{"formula": "Bi₈Hg₂Pb₄Pt₁₅Te₂", "sg": "R3̄m", "xc": "r2SCAN+rVV10", "volume per atom [Å3/atom]": 22.2}
{"formula": "K₂Ba₄C₁₂H₇", "sg": "P3̄m1", "xc": "r2SCAN+rVV10", "volume per atom [Å3/atom]": 15.4}
{"formula": "AlGaRbS₄Tl", "sg": "C2/c", "xc": "DFT (r2SCAN)", "volume per atom [Å3/atom]": 25.9}
{"formula": "Zn3(AsO4)2", "sg": "P21/c", "xc": "DFT (r2SCAN)", "volume per atom [Å3/atom]": 13.2, "measured": "volume = 13.25 Å³/atom (diffraction)"}
{"formula": "sulvanite-type Cu3VTe4", "sg": "P-43m", "xc": "DFT (r2SCAN)", "volume per atom [Å3/atom]": 25.7}
{"formula": "hexagonal antiperovskite Ba₃NSb", "sg": "P6₃/mmc", "xc": "DFT (r2SCAN)", "volume per atom [Å3/atom]": 33.3}
{"formula": "LiTb4Ni", "sg": "F-43m", "xc": "DFT (r2SCAN)", "volume per atom [Å3/atom]": 25.9}
{"formula": "Al₅Cd₂LiTe₁₀", "sg": "P1", "xc": "r2SCAN+rVV10", "volume per atom [Å3/atom]": 31.7}
{"formula": "Ga2Mo3O12", "sg": "R-3", "xc": "r2SCAN+U", "volume per atom [Å3/atom]": 16.3}
{"formula": "La3Ta3N8", "sg": "P4/mmm", "xc": "DFT (r2SCAN)", "volume per atom [Å3/atom]": 14.2}
{"formula": "CaMgCd2S4", "sg": "Pc", "xc": "r2SCAN+rVV10", "volume per atom [Å3/atom]": 25.6}
{"formula": "MgGa2O4", "sg": "R-3", "xc": "hybrid DFT (HSE06)", "volume per atom [Å3/atom]": 13.2}
{"formula": "YCuSb", "sg": "P63/mmc", "xc": "DFT (r2SCAN)", "volume per atom [Å3/atom]": 22.0}
{"formula": "Cu₂Se₄SiZn", "sg": "P4̄2m", "xc": "DFT (r2SCAN)", "volume per atom [Å3/atom]": 21.1}
{"formula": "AgAu2Sc2InO6", "sg": "C2/m", "xc": "DFT (r2SCAN)", "volume per atom [Å3/atom]": 14.1}
{"formula": "orthorhombic SeSn", "sg": "Pnma", "xc": "rev-vdW-DF2", "volume per atom [Å3/atom]": 27.2, "measured": "SeSn (Fm-3m): volume = 27.27 Å³/atom (diffraction)"}
{"formula": "BaLaOs₂SSnZr₃", "sg": "P4/nmm", "xc": "DFT (r2SCAN)", "volume per atom [Å3/atom]": 25.2}
{"formula": "Ba₂NbSi₂", "sg": "Ibam", "xc": "r2SCAN+rVV10", "volume per atom [Å3/atom]": 32.1}
{"formula": "Ba₂HgO₃", "sg": "Imm2", "xc": "DFT (r2SCAN)", "volume per atom [Å3/atom]": 19.8}
{"formula": "Pd3Se8", "sg": "P21", "xc": "DFT (r2SCAN)", "volume per atom [Å3/atom]": 26.0}
{"formula": "Na₄O₅S", "sg": "P2₁", "xc": "r2SCAN+rVV10", "volume per atom [Å3/atom]": 14.0}
{"formula": "CaF₄LaO₄PZn", "sg": "C2", "xc": "DFT (r2SCAN)", "volume per atom [Å3/atom]": 12.7}
{"formula": "Cl₂Cr₄Ge₂O₉", "sg": "P321", "xc": "r2SCAN+U+rVV10", "volume per atom [Å3/atom]": 15.1}
{"formula": "C₉La", "sg": "P6̄2m", "xc": "r2SCAN+rVV10", "volume per atom [Å3/atom]": 11.2}